monoclinic LiMnO₂ in C2/c, #15 | r²SCAN+U | enthalpy of formation -2.14 eV per atom; vs measured: LiMnO2 (Pmmn): formation enthalpy = -2.175 eV/atom (powder, 300 K)
2H-LiNbS2 in P63/mmc | DFT-HSE06 | calculated band gap 1.14 eV
orthorhombic Ce₂Rh₃Si₅ in Ibam, #72 | DFT-r2SCAN | calculated density 7.16 g/cm^3 | decomposition energy (negative if stable) -20 meV/atom | cohesive energy (E_coh) 5.77 eV per atom | density of states at the Fermi energy 0.63 per eV per atom
monoclinic CsMoI₄ in C2/m, #12 | r²SCAN+rVV10 | enthalpy of formation -0.80 eV per atom
monoclinic H₆Si₂O in P2₁, #4 | r²SCAN+D3 | net magnetization 0.00 Bohr magnetons per atom
orthorhombic Sc₃Fe₂Si₃ in Cmcm, #63 | DFT-PBEsol | enthalpy of formation -0.82 eV per atom
orthorhombic RbTaO₃ in Amm2, #38 | r²SCANh | net magnetization 0.00 Bohr magnetons per atom
tetragonal KMnBr₃ in I4/mcm, #140 | r²SCAN+U+rVV10 | enthalpy of formation -1.54 eV per atom
cubic ZrVF₆ in Fm3̄m, #225 | DFT-HSE06 | enthalpy of formation -3.70 eV per atom
tetragonal TiVRh₄Ga₂ in P4/mmm, #123 | DFT-PBE | calculated density 9.50 g/cm^3 | decomposition energy (negative if stable) 47 meV/atom | cohesive energy (E_coh) 5.51 eV per atom | density of states at the Fermi energy 1.24 per eV per atom
tetragonal LiGaH₄ in I4₁/amd, #141 | DFT-HSE06 | calculated band gap 4.89 eV
monoclinic EuAu₆Si₃ in C2/m, #12 | the learned potential PET-OMATPES, at its own relaxed structure and not DFT's | volume from machine-learning force field relaxation without DFT refinement 19.60 Å³/atom | formation energy from geometry optimization with a machine learning interatomic potential alone -0.305 eV per atom | energy above hull after MLIP-only relaxation 19 meV/atom